DFT results

Within r²SCAN, marcasite-type ruthenium ditelluride [Pnnm] (temperature: 300) is found to have a lattice thermal conductivity along the most conductive direction at 300 K (BTE, r2SCAN) of 26.33 W/(m·K), a lattice thermal conductivity along the least conductive direction at 300 K (r2SCAN) of 21.17 W/(m·K), a lattice thermal conductivity anisotropy κ_max/κ_min at 300 K (r2SCAN) of 1.2, an isotope-pure κ_ph at T = 300 K, averaged over directions (BTE, r2SCAN) of 26.80 W/(m·K), an average frequency-normalised phonon broadening at 300 K at the r2SCAN level of 0.2 % and a relative coherence contribution to the lattice thermal conductivity at 300 K (BTE, r2SCAN) of 0.0 %. ordered Zn₂SeI₁.₅Br₀.₅ [C2] was studied in HSE06+D3, where its cell volume per atom equals 29 Å³/atom. Hg3HfCl6 [P-1] was studied in HSE06+D3, where its cell volume per atom equals 26 Å³/atom. Al4 Co1 Li1 Ni1 [P4/mmm] was studied in r²SCAN, where its net magnetization equals 0.0 Bohr magnetons per atom. P1 Pt1 Sc1 [Pnma] was studied in r2SCAN+rVV10, where its crystallographic density D_x equals 9.60 g/cm3, its formation energy with respect to competing phases equals -11 meV atom⁻¹, its cohesive energy equals 5.99 eV/atom and its density of states at the Fermi level equals 0.05 per eV per atom. Within HSE06+D3, I1 Nb1 O2 [P2₁/m] is found to have a net magnetization of 0.0 Bohr magnetons per atom. B6 Zr1 [Pm3̄m] was studied in r²SCAN, where its crystallographic density D_x equals 3.92 g/cm3, its formation energy with respect to competing phases equals 396 meV atom⁻¹, its cohesive energy equals 6.16 eV/atom and its density of states at the Fermi level equals 0.23 per eV per atom. LuRu3H8 [Pm-3m] was studied in r²SCAN, where its calculated energy gap equals 0.0 eV. Within r2SCAN, averaged at 300 K, BaMg4Sb2Te2 [R-3m] is found to have an average hole effective mass of 0.96 mₑ. Within optB86b-vdW, ordered Mg₀.₅Cd₀.₅Cl₂ [R3̄m] is found to have a formation energy of -1.7 eV/atom. LaAc2Bi3Te2 [I4/mmm] was studied in GGA-PBEsol, where its resistivity ρ at 300 K equals 30 uOhm cm. Within r²SCAN, ScNiAsH [P-6m2] is found to have a net magnetization of 0.0 Bohr magnetons per atom. KAlHF3 [Pmmm] was studied in r2SCAN+rVV10, where its net magnetization equals 0.0 Bohr magnetons per atom. TiVC [R3m] was studied in r²SCAN, where its total solar absorptance of a smooth, flat surface equals 44 %, its localised surface plasmon Q factor (−ε_1/ε_2) for 450 nm light equals 0.07, its optical reflectance for 450 nm light equals 47 % and its reflectance difference between polarizations at 450 nm equals 6 points. Within GGA-PBEsol, B2 N2 Zn1 [P3̄m1] is found to have a cell volume per atom of 11 Å³/atom. C5 Mo1 Ta4 [I4/m] was studied in time-dependent LDA, where its position of the main maximum of −Im(1/ε) in TD-DFT equals 26.3 eV. B1 O4 Pa1 [I4₁/amd] was studied in PBEsol, quasi-harmonic to first order, where its PBEsol coefficient of linear thermal expansion (CLTE) at 300 K, averaged over the three axes equals 4.8 ppm/K, its average linear thermal expansion coefficient from 300 to 1000 K calculated with PBEsol equals 6.1 ppm/K and its Grüneisen γ (PBEsol, 300 K) equals 1.15. Cd5 In2 Te8 [I4̄m2] was studied in r2SCAN+rVV10, averaged at 300 K, where its average hole effective mass equals 0.65 mₑ. Within r²SCAN, MnRuAs [P4/nmm] is found to have a calculated energy gap of 0.0 eV. Within r2SCAN+rVV10, calcium diiodide [C2/m] is found to have a formation energy of -1.8 eV/atom. As measured, CaI2 (CdI2 type, P-3m1) has a formation enthalpy of -127.8 kcal/mol (298 K). Ge1 Hg2 Se4 [Pc] was studied in r2SCAN+rVV10, where its cell volume per atom equals 26 Å³/atom. Experiment gives Ge1 Hg2 Se4 (I-4) a volume of 25.87 Å³/atom (150 K, diffraction). Within r²SCAN, Nb1 O4 Rb3 [Pmn2₁] is found to have a net magnetization of 0.0 Bohr magnetons per atom. Within r2SCAN+rVV10, Cl2 Li3 Tl1 [P3̄m1] is found to have a net magnetization of 0.0 Bohr magnetons per atom. Ba1 Cd2 Pb2 [I4/mmm] was studied in r2SCAN+rVV10, where its net magnetization equals 0.0 Bohr magnetons per atom. Within r²SCAN, Be4 S5 Zn1 [Imm2] is found to have a crystallographic density D_x of 2.83 g/cm3, a formation energy with respect to competing phases of 18 meV atom⁻¹ and a cohesive energy of 4.30 eV/atom. Na2 Sb1 [P6̄2m] was studied in r²SCAN, where its formation energy equals -0.5 eV/atom. Within GGA-PBEsol, H3 Mg1 Ni1 [Pm3̄m] is found to have a resistivity ρ at 300 K of 10 uOhm cm. hexagonal vanadium diboride was studied in r²SCAN, where its crystallographic density D_x equals 5.18 g/cm3, its formation energy with respect to competing phases equals -61 meV atom⁻¹, its cohesive energy equals 6.46 eV/atom and its density of states at the Fermi level equals 0.39 per eV per atom. Measurements on VB2 (P6/mmm) find a density of 5.1 g/cm³ (hexagonal, theoretical density) and a cohesive energy of 438.2 kcal/mol (derived from the formation enthalpy). Within r²SCAN, Lu1 Rh2 Sc1 [Fm3̄m] is found to have a line resistivity at 8 nm linewidth and 300 K (square cross-section, r2SCAN) of 18.5 uOhm cm. NbSbO4 [C2/c] was studied in r²SCAN, where its crystallographic density D_x equals 5.61 g/cm3, its formation energy with respect to competing phases equals 15 meV atom⁻¹ and its cohesive energy equals 5.68 eV/atom. Experiment gives NbSbO4 (stibiocolumbite, Pna21) a density of 5.68 g/cm³. NiGa5 [I4/mcm] was studied in PBEsol, at 300 K with vibrations, where its PBEsol volume at 300 K including vibrational effects equals 15.89 Å³/atom. B2 Ba1 O8 Si2 [P321] was studied in r²SCAN, where its static ε_r equals 8.